Calculated properties

Crystal; Space group; System; Method; Remark; Atomic volume [Å³ per atom]; experimental value
ZrSiO4; P-6m2; -; r2SCAN; -; 23.3; ZrSiO4 (I41/amd): volume = 10.90 Å³/atom (diffraction)
YTiAl2O6; I-42m; -; PBE; -; 9.8; -
SnSi7C4Ge4; P3m1; -; GFN1-xTB (tight binding); -; 17.0; -
Hf2Ti2MoN5; R3m; -; LDA; -; 10.1; -
CaSrO4; I422; uniaxial strain ∥ [001]: +1.5%; PBEsol; -; 12.5; -
Hf4SnGeSi2O16; P-4m2; +0.75% biaxial strain in the (001) plane; PET-OMat-S+D3(BJ) (machine-learned potential); -; 11.7; -
SrCaRu2O6; I-42m; uniaxial strain ∥ [110]: -1.5%; PBEsol; -; 11.5; -
CaPb2; P6_3/mmc; biaxial ε∥ = -2%, (0001) plane; PBEsol; -; 30.3; -
Na4TeO5; P-1; -; PBEsol; -; 12.3; volume = 11.88 Å³/atom (diffraction)
BaAl2SnO6; P4/mmm; -; SevenNet-l3i5 (machine-learned potential); -; 11.2; -
HfZrTaN3; P3m1; -; PBE+D3(BJ)-ATM+SOC; -; 11.3; -
LiBiBr4; R-3m; -; vdW-DF-C09; -; 27.4; -
In3AlO6; R3; biaxial ε∥ = -0.8%, (0001) plane; LDA; -; 11.2; -
CaSnO3; R-3; uniaxial strain ∥ [0001]: +1%; rigid-ion Morse (force field); -; 13.4; unstrained CaSnO3 (R-3): volume = 13.29 Å³/atom (diffraction)
CuGe3Te4; Cmmm; uniaxial strain ∥ [001]: -0.8%; LDA; -; 23.5; -
Li2PtOsO6; R-3; biaxial ε∥ = -3%, (0001) plane; PBE; -; 9.8; -
Si2GeSn; Pmm2; biaxial ε∥ = +3%, (001) plane; r2SCAN; -; 25.0; -
Fe; Fm-3m; -; PBEsol; doubtful; 9.8; Fe (Im-3m): volume = 11.78 Å³/atom (diffraction)
fluorite HfO2; -; pressure: 8 GPa; PBEsol; -; 10.3; HfO2 (Fm-3m) at ambient pressure: volume = 11.15 Å³/atom (diffraction)
Cd5Mg3Te8; Cm; -; PET-OMAD-S (machine-learned potential); -; 33.9; -
AlNbO4; Imm2; biaxial ε∥ = +1%, (001) plane; PBE; -; 17.1; -
Mg3S2Se; P3m1; -; PBEsol; -; 23.7; -
Ni3Ag3Al2; Pmm2; biaxial ε∥ = -2%, (001) plane; PBE; -; 14.0; -
GaAlSb2; Cm; -; PET-OMAD-S (machine-learned potential); -; 22.8; -